YBCO (Ba2YCu3O7); optB86b-vdW; lattice constant a 3.808 Å; lattice constant b 3.898 Å; lattice constant c 11.595 Å [measured: a = 3.813, b = 3.881, c = 11.63 Å (diffraction, on the paper's own axes)]
Ba(N3)2 (barium azide) (P2_1/m, No. 11); BLYP; lattice constant a 5.590 Å; lattice constant b 4.475 Å; lattice constant c 9.971 Å; cell angle β 98.94 degrees [measured: a = 5.448, b = 4.399, c = 9.613 Å (single crystal, single-crystal X-ray diffraction, on the paper's own axes)]
D022 niobium trialuminide; LAK; lattice constant a 3.852 Å; lattice constant c 8.627 Å [measured: a = 3.841, c = 8.641 Å]
Zn2In2S5 (R3m); r²SCAN; lattice constant a 3.884 Å; lattice constant c 45.769 Å [measured: a = 3.85, c = 46.27 Å (IIIa, 300 K)]
kamiokite (Mo3Fe2O8); vdW-DF2; lattice constant a 5.937 Å; lattice constant c 10.106 Å [measured: a = 5.773, c = 10.054 Å (diffraction)]
Bi4GeTe7 (P-3m1, No. 164); HSE06+D3; lattice constant a 4.284 Å; lattice constant c 23.520 Å [measured: a = 4.356, c = 23.928 Å (powder X-ray diffraction)]
Tl2Hg3Se4 (C2/c); optB86b-vdW; lattice constant a 12.079 Å; lattice constant b 7.027 Å; lattice constant c 13.343 Å; cell angle β 116.72 degrees
chalcopyrite manganese germanium diarsenide; r2SCAN0; lattice constant a 5.868 Å; lattice constant c 11.022 Å